r2SCAN gives LuScIn₂ in P4/mmm a lattice parameter a of 3.301 angstrom, a unit-cell edge length c of 4.300 angstrom, a crystal density of 7.965 g/cc, an avg. NN distance rNN of 3.174 angstrom, a mean bond length at the Sc site for 12-fold coordination of 3.216 angstrom and a mean bond length at the Lu site for 12-fold coordination of 3.216 angstrom.
HSE06 gives CuNbO₃ in C2/m a lattice parameter a of 9.561 angstrom, a b-axis lattice constant of 8.549 angstrom, a unit-cell edge length c of 6.877 angstrom, a crystal density of 4.835 g/cc, an avg. NN distance rNN of 1.839 angstrom and an angle between the a and c axes of the conventional cell of 88.11 deg. In experiments on it, a = 9.499, b = 8.439, c = 6.768 Å (powder X-ray diffraction, on the paper's own axes).
r2SCAN predicts that orthorhombic LaTaO₄ has a lattice parameter a of 3.952 angstrom, a b-axis lattice constant of 14.71 angstrom, a unit-cell edge length c of 5.649 angstrom, a crystal density of 7.763 g/cc, an avg. NN distance rNN of 2.021 angstrom and a minimum first-shell distance around La of 2.387 angstrom. Measurements on it find a = 3.931, b = 14.793, c = 5.618 Å (diffraction, on the paper's own axes).
r2SCAN predicts that Co₂NiAl in P4/mmm (under 3 GPa pressure) has a lattice parameter a of 3.413 angstrom, a unit-cell edge length c of 3.805 angstrom, a crystal density of 7.624 g/cc, an avg. NN distance rNN of 2.413 angstrom, a minimum first-shell distance around Ni of 2.413 angstrom and a largest Ni–ligand distance in the first coordination shell of 2.556 angstrom.
r2SCAN gives CaRuNiGa₂ in I-4m2 a lattice parameter a of 4.170 angstrom, a unit-cell edge length c of 10.04 angstrom, a crystal density of 6.453 g/cc and an avg. NN distance rNN of 2.566 angstrom.
r2SCAN predicts that Ca₃W₂N₆ in I4/mmm (biaxial ε∥ = -2.4%, (001) plane) has a lattice parameter a of 3.792 angstrom, a unit-cell edge length c of 20.07 angstrom, a crystal density of 6.583 g/cc, an avg. NN distance rNN of 2.037 angstrom, a minimum first-shell distance around W of 1.824 angstrom and a largest W–ligand distance in the first coordination shell of 1.949 angstrom.
r2SCAN gives PdCu₃ in P6₃/mmc a lattice parameter a of 5.203 angstrom, a unit-cell edge length c of 4.224 angstrom, a crystal density of 9.963 g/cc and an avg. NN distance rNN of 2.559 angstrom.
r2SCAN gives BaTaNbO₆ in Cm (uniaxial strain ε = +1.5% along [001]) a lattice parameter a of 9.919 angstrom, a b-axis lattice constant of 3.899 angstrom, a unit-cell edge length c of 7.979 angstrom, a crystal density of 5.907 g/cc, an avg. NN distance rNN of 1.962 angstrom and a minimum first-shell distance around Ba of 2.649 angstrom.